Computed values

intermetallic Ti8Ta6Al [R-3, No. 148]; DFT-r2SCAN; density of states within about 0.4 eV of the Fermi energy: 1.188 states/eV per atom
cesium magnesium chloride Cs2MgCl4 [I4/mmm, No. 139], (001) face, 8.4 Å thick film; DFT-r2SCAN; calculated minimum direct energy gap: 5.602 eV
magnesium titanium aluminum sulfide Mg2Ti3AlS8 [R-3m, No. 166], neutral Ti vacancy (VTi), 28-atom cell, μ_i = μ_i(pure element); DFT-PBEsol; defect formation enthalpy ΔH_f: 4.00 eV
Hf2Au8Zn [Immm], (001) surface, 12.7 Å film; DFT-PBEsol; WF: 4.25 eV
intermetallic Ba2PtPd3Ga4 [C222, No. 21], Pd-site Cd (CdPd) (5-fold site), 1 of 9 replaced; r²SCAN-L; density of states within about 0.4 eV of the Fermi energy: 0.519 states/eV per atom
uranium copper antimonide UCuSb2 [P4/nmm, No. 129]; DFT-HSE06; calculated band gap: 0.00 eV
intermetallic YRh4Ga6 [P-6m2, No. 187], Rh-site Cu (CuRh) (9-fold site), 1 of 12 replaced; DFT-r2SCAN; ΔE_sub: 1.34 eV
intermetallic SrCu2Sn(10-10) surface [P63/mmc, No. 194], 7.6 Å thick film; rev-vdW-DF2; surface energy: 0.96 J m⁻²
calcium yttrium sulfide CaYS2 [P63/mmc, No. 194]; DFT-HSE06; density of states within about 0.2 eV of the Fermi energy: 0.304 states/eV per atom
intermetallic BaRhIn2 [Cmcm, No. 63]; rMS-RPBEl (remark: doubtful: it includes the strain energy of another functional's geometry); ΔE_f: -0.49 eV/atom
intermetallic BaPt2Cd4 [P42/mnm, No. 136]; DFT-r2SCAN; density of states within about 0.4 eV of the Fermi energy: 0.332 states/eV per atom
intermetallic TaNb14Mo [P4/mmm, No. 123], neutral Nb vacancy (VNb) (site 5 of 5), 32-atom host supercell; DFT-PBEsol; density of states within about 0.4 eV of the Fermi energy: 1.213 states/eV per atom
intermetallic Zn4Al3 [P63/m, No. 176], neutral antisite Al on the Zn sublattice (AlZn) (next to 3 Al and 9 Zn), Al-rich limit, 28-atom supercell; DFT-PBEsol; defect formation enthalpy ΔH_f: 0.17 eV
titanium sulfide TiS [P-6m2, No. 187], S-site Te (TeS), 1 of 27 replaced; DFT-r2SCAN; density of states within about 0.4 eV of the Fermi energy: 0.288 states/eV per atom
scandium rhodium cobalt germanide Sc3RhCo2Ge3 [Amm2, No. 38], (010) face, 11.0 Å thick film; r²SCAN+rVV10; density of states within about 0.2 eV of the Fermi energy: 0.755 states/eV per atom
MnFe14Ge [Cmmm], neutral Fe vacancy (site 6 of 6), 32-atom cell; DFT-r2SCAN; density of states within about 0.4 eV of the Fermi energy: 0.705 states/eV per atom; spin polarization ratio near the Fermi energy: -49.38 %; cell spin magnetic moment: 77.3 μ_B; largest atomic spin magnetic moment: 3.411 μ_B
Cu5Sn [F-43m], Zn substituting for Sn, 1 in 4; DFT-r2SCAN; density of states within about 0.4 eV of the Fermi energy: 0.369 states/eV per atom
calcium titanium oxide Ca2Ti3O8 [C2/m, No. 12]; DFT-HSE06; calculated largest energy gap near the Fermi level: 4.413 eV; calculated gap between the highest occupied and lowest unoccupied levels: 4.413 eV
intermetallic YCuAl2 [C2/m, No. 12], neutral Cu vacancy (VCu) (site 2 of 2), 36-atom cell, μ_i = μ_i(pure element); AM05 (remark: doubtful: it includes the strain energy of another functional's geometry); defect formation enthalpy ΔH_f: 1.16 eV
SrRhGeSi2 [I4mm, No. 107]; AM05; density of states within about 0.4 eV of the Fermi energy: 0.378 states/eV per atom
NdCuGa3 [I4mm]; DFT-r2SCAN; ΔE_f: -0.58 eV/atom
Ni2B [I4/mcm], Sc substituting for Ni, 1 in 16; r²SCAN+rVV10; ΔE_sub: -0.10 eV
Ta3AsP2(11-20) surface [P-6m2, No. 187], 8.3 Å thick film; r²SCAN+SOC; density of states within about 0.2 eV of the Fermi energy: 0.356 states/eV per atom
tetradymite-type Sb2SeTe2, Te-site S (STe), 1 of 14 replaced; HSE12s; calculated largest energy gap near the Fermi level: 0.389 eV; calculated gap between the highest occupied and lowest unoccupied levels: 0.389 eV [expt.: undoped Sb2SeTe2 (R-3m): band gap 0.34 eV (296 K, optical transmission)]
intermetallic Sc5FeZn4 [P4/mmm, No. 123], Zn-site Al (AlZn) (next to 8 Sc and 6 Zn), 1 of 16 replaced; DFT-HSE06; density of states within about 0.4 eV of the Fermi energy: 0.498 states/eV per atom
intermetallic Hf2Ti2NiPd [Pmn21, No. 31]; TASK; density of states within about 0.4 eV of the Fermi energy: 0.774 states/eV per atom
intermetallic MnAl3 [Fmmm, No. 69]; DFT-HSE06; net spin moment: 0.88 μB per atom
zinkosite (ZnSO4); evGW0@r²SCAN; calculated largest energy gap near the Fermi level: 7.697 eV; calculated gap between the highest occupied and lowest unoccupied levels: 7.697 eV
francium indium oxide FrInO2 [I-42d, No. 122], neutral Fr vacancy (VFr), 32-atom host supercell; DFT-HSE06; calculated largest energy gap near the Fermi level: 2.846 eV; calculated gap between the highest occupied and lowest unoccupied levels: 0.000 eV; cell spin magnetic moment: 1 μ_B; largest atomic spin magnetic moment: 0.074 μ_B
intermetallic Mg2Y3In(11-20) surface [P-3m1, No. 164], 10.6 Å thick film; DFT-r2SCAN; WF: 3.69 eV
copper cadmium gallium sulfide CuCd2GaS4 [Cm, No. 8], (010) face, 7.8 Å thick film; DFT-r2SCAN; conduction band minimum below the vacuum level: 3.92 eV
PtS2Cl2 [C2/m, No. 12], sheet, 4 ML; HSE06+D3; calculated band gap: 1.39 eV